Computed values

compound, space group, system, theory, remark, result, observed
BaSrTi2O6, P4mm, +3% biaxial strain in the (001) plane, rigid-ion Morse (force field), doubtful, energy difference ΔE with respect to the unstrained lattice 14.76 meV per atom; mean in-plane stress σ_∥ (positive = tensile) 6.031 GPa, -
ordered KTa0.5Nb0.5O3, P4/mmm, -, PBE, -, E_f -2.59 eV atom⁻¹, -
CoSi (cobalt monosilicide), F-43m, -, MACE-MPA-0 (machine-learned potential), -, E_f 0.37 eV atom⁻¹, CoSi (P213): formation enthalpy -100 kJ/mol (298 K)
LiPd2Sn, Fm-3m, -, r2SCAN, -, V/N 15.7 Å³ per atom, volume 15.36 Å³/atom (diffraction)
ZrSi2C3, P3m1, -, PBE, doubtful, hole conductivity effective mass (directional harmonic mean) 0.905 m₀, -
Fe2Co3Ni3, P4mm, -, SevenNet-0 (machine-learned potential), -, G_H 44.10 GPa; E_Hill 120.7 GPa; C11 185.3 GPa; C12 142.3 GPa; C13 137.4 GPa; C33 174.9 GPa, -
W2MoO9, Cmmm, "+2% biaxial strain in the (010) plane, other dimensions held", PET-MAD-S 1.6 (machine-learned potential), -, energy difference ΔE with respect to the unstrained lattice 16.24 meV per atom; mean in-plane stress σ_∥ (positive = tensile) 8.451 GPa, -
wurtzite AlAs, P63mc, -, HSE06, -, calculated lowest direct bandgap 2.564 eV, "AlAs (zinc blende, F-43m): smallest direct gap 2.9 eV (photoresponse of surface barrier contact)"
Zr3CrN4, Pm-3m, -, PBEsol, -, E_f -1.57 eV atom⁻¹, -
NbWO4, Cmmm, -, PBE, -, V/N 11.7 Å³ per atom, -
LiMgCr3O7, P21/m, -, PBE+U, -, E_f -2.27 eV atom⁻¹, -
Hf2TiC2O, I4/mmm, -, SevenNet-0 (machine-learned potential), -, G_H 123.3 GPa; E_Hill 314.4 GPa; C11 378.2 GPa; C12 196.9 GPa; C13 109.3 GPa; C33 504.8 GPa, -
BaO2 (barium peroxide), Pnma, at 3 GPa, PBE, doubtful, hole conductivity effective mass (directional harmonic mean) 2.451 m₀, -
CoAg, R-3m, no spin, RPBE, doubtful, N(E) within ~0.4 eV of E_F 2.077 states/eV per atom, -
CuCdSb, F-43m, -, PET-OMat-S (machine-learned potential), -, lowest ω_opt(Γ) (< 0 if imaginary) 98.06 1/cm, -
Sc6InN7, C2/m, +4.5% shear strain between [010] and [100], MACE-MPA-0 (machine-learned potential), -, energy difference ΔE with respect to the unstrained lattice 11.58 meV per atom; σ_shear 7.079 GPa, -